Computed values

When triclinic CuErO₈W₂ (P1̄, No. 2) is calculated with r²SCAN, the elastic stiffness constant C45 is -14.7 GPa, the elastic stiffness constant C46 is 0.0 GPa and the elastic stiffness constant C56 is 9.8 GPa. We ran r²SCAN on monoclinic K₂NpO₆Sc₂ (C2/m, No. 12) and found that its energy above the convex hull is 56 meV/atom, its cohesive energy of the solid is 5.98 eV per atom, its theoretical density is 4.71 g/cm³ and its DFT+SOC formation energy is -3.150 eV per atom. When Sr5(O2)(PO4)3 (P63/m) is calculated with r²SCAN, the B is 82.0 GPa. When SrSeO3 (P21/c) is calculated with r²SCAN, the volume is 16.0 A^3/atom. As measured, SrSeO3 (P21/m) has a volume of 15.29 Å³/atom (295 K, diffraction). When monoclinic Ni₂SeTe (Cm, No. 8) is calculated with r²SCAN, the optical dielectric constant (real part, 633 nm) is -8.6 and the ε″(633 nm) is 11. When Ca2AgAl3 (P63/mmc) is calculated with r²SCAN, the Ca 3d partial density of states at the Fermi level per eV per Ca atom is 0.31, the Ag 4d partial density of states at the Fermi level per eV per Ag atom is 0.057 and the Al 3p partial density of states at the Fermi level per eV per Al atom is 0.25. We ran r2SCAN+U on orthorhombic F₆Tl₂V (Immm, No. 71) and found that its electron effective mass along [010] is 7.1 m0, its electron effective mass along [001] is 8.4 m0 and its me* along a is 10 m0. We ran r²SCAN on tetragonal La₄MgZn₅ (P4/mmm, No. 123) and found that its ⟨V_Bader⟩(La) is 25.5 Å³, its ⟨V_Bader⟩(Mg) is 8.5 Å³ and its ⟨V_Bader⟩(Zn) is 27.5 Å³.